In experiments on MgCd3 (P63/mmc), the volume is 21.22 Å³/atom (diffraction).
Q: What does r2SCAN give for D019 Mg<sub>0.25</sub>Cd<sub>0.75</sub>?
A: The volume per atom is 20.9 Å³ per atom.

Q: What does HSE06 give for GaMg<sub>4</sub>LiO<sub>6</sub> [Fmmm]?
A: The theoretical minimum direct band gap is 6.16 eV, the crystal density is 4.11 g cm⁻³ and the decomposition energy (negative if stable) is 20 meV per atom.